Within SevenNet-0 (machine-learned potential), tetragonal Ni<sub>2</sub>P<sub>2</sub>Sr (space group I4/mmm, no. 139) is found to have an elastic modulus C<sub>44</sub> of 29.24 GPa, a Poisson's ratio (Voigt–Reuss–Hill average) of 0.333, a longitudinal acoustic velocity (polycrystalline average) of 4.392 km s⁻¹, a v<sub>t</sub> (polycrystal) of 2.196 km s⁻¹ and a Debye temperature from elastic constants of 286.7 K. In the lab, Ni2P2Sr (Immm) shows a Debye temperature of 348 K (calorimetric, specific heat). hexagonal C<sub>2</sub>SbZnZr<sub>4</sub> (space group P-6m2, no. 187) was studied in MACE-MPA-0 (machine-learned potential), where its elastic modulus C<sub>44</sub> equals 58.59 GPa, its Poisson's ratio (Voigt–Reuss–Hill average) equals 0.286, its longitudinal acoustic velocity (polycrystalline average) equals 5.386 km s⁻¹, its v<sub>t</sub> (polycrystal) equals 2.946 km s⁻¹ and its Debye temperature from elastic constants equals 376.7 K. Within PET-OMat-S (machine-learned potential), tetragonal Al<sub>2</sub>Cu<sub>3</sub>Ti (space group P4/mmm, no. 123) is found to have an elastic modulus C<sub>44</sub> of 96.26 GPa, a Poisson's ratio (Voigt–Reuss–Hill average) of 0.320, a longitudinal acoustic velocity (polycrystalline average) of 5.684 km s⁻¹, a v<sub>t</sub> (polycrystal) of 2.923 km s⁻¹ and a Debye temperature from elastic constants of 408.4 K. Within PET-MAD-S 1.6 (machine-learned potential), GeSi4C5 (space group P3m1) is found to have an elastic modulus C<sub>44</sub> of 147.0 GPa, a Poisson's ratio (Voigt–Reuss–Hill average) of 0.172, a calculated Vickers hardness (empirical relation) of 25.73 GPa, a longitudinal acoustic velocity (polycrystalline average) of 10.62 km s⁻¹, a v<sub>t</sub> (polycrystal) of 6.684 km s⁻¹ and a Debye temperature from elastic constants of 995.0 K. trigonal S<sub>3</sub>Se<sub>2</sub>TeZn<sub>6</sub> (space group P31m, no. 157) was studied in Stillinger-Weber (force field), where its elastic modulus C<sub>44</sub> equals 32.80 GPa, its Poisson's ratio (Voigt–Reuss–Hill average) equals 0.313, its longitudinal acoustic velocity (polycrystalline average) equals 5.147 km s⁻¹, its v<sub>t</sub> (polycrystal) equals 2.685 km s⁻¹ and its Debye temperature from elastic constants equals 317.5 K. rhombohedral ordered Hg<sub>0.4</sub>Zn<sub>0.6</sub>Se<sub>0.4</sub>Te<sub>0.6</sub> (space group R3m, no. 160) was studied in PBEsol, where its elastic modulus C<sub>44</sub> equals 16.27 GPa, its Poisson's ratio (Voigt–Reuss–Hill average) equals 0.335, its longitudinal acoustic velocity (polycrystalline average) equals 3.335 km s⁻¹, its v<sub>t</sub> (polycrystal) equals 1.663 km s⁻¹ and its Debye temperature from elastic constants equals 182.6 K. Within PBEsol, InGa2AlSb4 (space group R3m) is found to have an elastic modulus C<sub>44</sub> of 23.93 GPa, a Poisson's ratio (Voigt–Reuss–Hill average) of 0.271, a calculated Vickers hardness (empirical relation) of 4.005 GPa, a longitudinal acoustic velocity (polycrystalline average) of 3.997 km s⁻¹, a v<sub>t</sub> (polycrystal) of 2.240 km s⁻¹ and a Debye temperature from elastic constants of 238.4 K. Within Stillinger-Weber (force field), tetragonal Cd<sub>2</sub>S<sub>2</sub>TeZn (space group I-4m2, no. 119) is found to have an elastic modulus C<sub>44</sub> of 25.00 GPa, a Poisson's ratio (Voigt–Reuss–Hill average) of 0.327, a longitudinal acoustic velocity (polycrystalline average) of 4.293 km s⁻¹, a v<sub>t</sub> (polycrystal) of 2.176 km s⁻¹ and a Debye temperature from elastic constants of 246.4 K. hexagonal AuCZr<sub>2</sub> (space group P6<sub>3</sub>/mmc, no. 194) was studied in PET-OMAD-S (machine-learned potential), where its elastic modulus C<sub>44</sub> equals 39.49 GPa, its Poisson's ratio (Voigt–Reuss–Hill average) equals 0.340, its longitudinal acoustic velocity (polycrystalline average) equals 4.530 km s⁻¹, its v<sub>t</sub> (polycrystal) equals 2.229 km s⁻¹ and its Debye temperature from elastic constants equals 292.4 K. hexagonal PtSi<sub>2</sub>Zr<sub>6</sub> (space group P-62m, no. 189) was studied in PET-MAD-S 1.6 (machine-learned potential), where its elastic modulus C<sub>44</sub> equals 66.18 GPa, its Poisson's ratio (Voigt–Reuss–Hill average) equals 0.317, its longitudinal acoustic velocity (polycrystalline average) equals 4.925 km s⁻¹, its v<sub>t</sub> (polycrystal) equals 2.548 km s⁻¹ and its Debye temperature from elastic constants equals 311.9 K. Within SevenNet-l3i5 (machine-learned potential), YW2Si2C (space group P4/mmm) is found to have an elastic modulus C<sub>44</sub> of 44.27 GPa, a Poisson's ratio (Voigt–Reuss–Hill average) of 0.340, a longitudinal acoustic velocity (polycrystalline average) of 5.247 km s⁻¹, a v<sub>t</sub> (polycrystal) of 2.586 km s⁻¹ and a Debye temperature from elastic constants of 345.2 K. Within PET-MAD-S 1.6 (machine-learned potential), tetragonal NbPt<sub>4</sub>W<sub>3</sub> (space group I4/mmm, no. 139) is found to have an elastic modulus C<sub>44</sub> of 145.2 GPa, a Poisson's ratio (Voigt–Reuss–Hill average) of 0.286, a longitudinal acoustic velocity (polycrystalline average) of 4.821 km s⁻¹, a v<sub>t</sub> (polycrystal) of 2.640 km s⁻¹ and a Debye temperature from elastic constants of 351.6 K. Within SevenNet-0 (machine-learned potential), hexagonal MoNi<sub>3</sub> (space group P6<sub>3</sub>/mmc, no. 194) is found to have an elastic modulus C<sub>44</sub> of 49.29 GPa, a Poisson's ratio (Voigt–Reuss–Hill average) of 0.371, a longitudinal acoustic velocity (polycrystalline average) of 5.519 km s⁻¹, a v<sub>t</sub> (polycrystal) of 2.498 km s⁻¹ and a Debye temperature from elastic constants of 367.6 K. Within PET-MAD-S 1.6 (machine-learned potential), tetragonal AgIn<sub>2</sub>PSe<sub>2</sub> (space group I-4m2, no. 119) is found to have an elastic modulus C<sub>44</sub> of 23.16 GPa, a Poisson's ratio (Voigt–Reuss–Hill average) of 0.348, a longitudinal acoustic velocity (polycrystalline average) of 3.771 km s⁻¹, a v<sub>t</sub> (polycrystal) of 1.823 km s⁻¹ and a Debye temperature from elastic constants of 202.9 K. Within MACE-MPA-0 (machine-learned potential), tetragonal Ag<sub>2</sub>MgPbSe<sub>4</sub> (space group I-42m, no. 121) is found to have an elastic modulus C<sub>44</sub> of 11.71 GPa, a Poisson's ratio (Voigt–Reuss–Hill average) of 0.409, a longitudinal acoustic velocity (polycrystalline average) of 3.100 km s⁻¹, a v<sub>t</sub> (polycrystal) of 1.215 km s⁻¹ and a Debye temperature from elastic constants of 133.5 K. Within PET-MAD-S 1.6 (machine-learned potential), trigonal ordered Mg<sub>0.5</sub>Zn<sub>0.5</sub>IrGa (space group P-3m1, no. 164) is found to have an elastic modulus C<sub>44</sub> of 53.07 GPa, a Poisson's ratio (Voigt–Reuss–Hill average) of 0.337, a longitudinal acoustic velocity (polycrystalline average) of 4.266 km s⁻¹, a v<sub>t</sub> (polycrystal) of 2.116 km s⁻¹ and a Debye temperature from elastic constants of 291.2 K.